Simulation summary

## Ge<sub>2</sub>Bi<sub>2</sub>STe<sub>4</sub> (space group R3m, no. 160)
rVV10 results
energy of formation: -0.2 eV per atom

## CsErTe<sub>2</sub> (space group R-3m, no. 166)
r2SCAN results
remark: not the ground state; doubtful: the cell isn't fully relaxed
energy of formation: -1.8 eV per atom

## PdNi2AgSn2 (space group Cmmm), +2.4% biaxial strain in the (100) plane, other dimensions held
HSE06 results
lowest optical phonon at the zone centre (negative if imaginary): 25.75 cm⁻¹

## BaBO<sub>3</sub> (space group P1, no. 1), pressurized to 4.5 GPa
r2SCAN results
longest distance from B to its first shell of neighbours: 1.425 Å
change in volume: -10.56 %

## CsTlCu<sub>2</sub>Br<sub>3</sub>Cl (space group P1, no. 1), +1.2% equibiaxial strain in (001)
r2SCAN results
volume: 34 Å³ per atom

## ordered PbS<sub>0.5</sub>Se<sub>0.5</sub> (space group P-4m2, no. 115)
HSE12 results
computed smallest direct gap: 1.313 eV
measured: PbS0.5Se0.5 (alloy, Fm-3m): band gap 0.33 eV (300 K)

## Sr<sub>2</sub>ZnCd<sub>3</sub>Sn<sub>2</sub>Si<sub>2</sub> (space group C2, no. 5)
r2SCAN results
density: 5.901 g/cm³
mean distance to the nearest neighbour: 2.814 Å
lattice constant a: 6.589 Å
lattice constant b: 11.29 Å
lattice constant c: 6.594 Å
β of the conventional cell: 90.06 °

## SrCa<sub>2</sub>Al (space group P4mm, no. 99)
PET-OMAD-S (machine-learned potential) results
remark: without LO-TO splitting
top optical phonon: 202 cm⁻¹

## Ti<sub>2</sub>ZnGe<sub>3</sub> (space group Amm2, no. 38)
HSE06 results
bulk modulus: 122 GPa

## ScZrTaO<sub>6</sub> (space group P4<sub>2</sub>nm, no. 102), +2.4% equibiaxial strain in (001)
HSE06 results
volume: 13 Å³ per atom

## In<sub>2</sub>AlGaS<sub>4</sub> (space group P1, no. 1)
LDA results
hole mass (harmonic mean over directions): 0.433 m_e

## CaScNi<sub>2</sub>Al<sub>4</sub> (space group Amm2, no. 38), lattice fixed to that of YScNi<sub>2</sub>Al<sub>4</sub>
HSE06 results
density of states within about 0.2 eV of the Fermi level: 0.403 states/eV per atom